hybrid DFT (HSE06) run on Bi2Sn3Te6 [R3m] finished: calculated band-gap energy (incl. SOC) = 0.00 eV
DFT (r2SCAN) run on Ta₃Sn [P4/mmm, No. 123] finished: calculated band-gap energy (incl. SOC) = 0.00 eV; vs measured: Ta3Sn (A15, Pm-3n): band gap = 0 eV (a metal, no gap)
DFT (r2SCAN) run on Sr2Pd4Sn3Ge [P-4m2] finished: calculated band-gap energy (incl. SOC) = 0.00 eV
DFT (r2SCAN) run on Hf₄Ta₂C₃As₃ [C2/c, No. 15] finished: calculated band-gap energy (incl. SOC) = 0.00 eV
DFT (r2SCAN) run on Zr₂IrZn [Amm2, No. 38] finished: calculated band-gap energy (incl. SOC) = 0.00 eV
hybrid DFT (HSE06) run on LaYIr₂P₂O₂ [P4mm, No. 99] finished: calculated band-gap energy (incl. SOC) = 0.00 eV
hybrid DFT (HSE06) run on Li₂AuSb [F4̄3m, No. 216] finished: calculated band-gap energy (incl. SOC) = 0.00 eV
DFT (r2SCAN) run on Hf₄AgIn₅ [P4/mmm, No. 123] finished: calculated band-gap energy (incl. SOC) = 0.00 eV
r2SCAN+rVV10 run on RbAg₂IrBr₈ [P1̄, No. 2] finished: calculated band-gap energy (incl. SOC) = 0.00 eV
hybrid DFT (HSE06) run on GeTe (germanium monotelluride) [P3m1, No. 156] finished: calculated band-gap energy (incl. SOC) = 0.00 eV; vs measured: GeTe (distorted rock salt, R3m): band gap = 0.6 eV
hybrid DFT (HSE06) run on ScHfNi₂Sb₂ [I4̄2d, No. 122] finished: calculated band-gap energy (incl. SOC) = 0.00 eV
hybrid DFT (HSE06) run on Pd₇SnSb₂As₂ [I4/mmm, No. 139] finished: calculated band-gap energy (incl. SOC) = 0.00 eV
hybrid DFT (HSE06) run on LaPd₂Au₃ [Imm2, No. 44] finished: calculated band-gap energy (incl. SOC) = 0.00 eV
DFT (r2SCAN) run on TaMoC [P3m1] finished: calculated band-gap energy (incl. SOC) = 0.00 eV
hybrid DFT (HSE06) run on SnSb₂Te₃ [P3̄m1, No. 164] finished: calculated band-gap energy (incl. SOC) = 0.00 eV
DFT (r2SCAN) run on Ca₄MnTa₃N₈ [R3̄m, No. 166] finished: calculated band-gap energy (incl. SOC) = 0.00 eV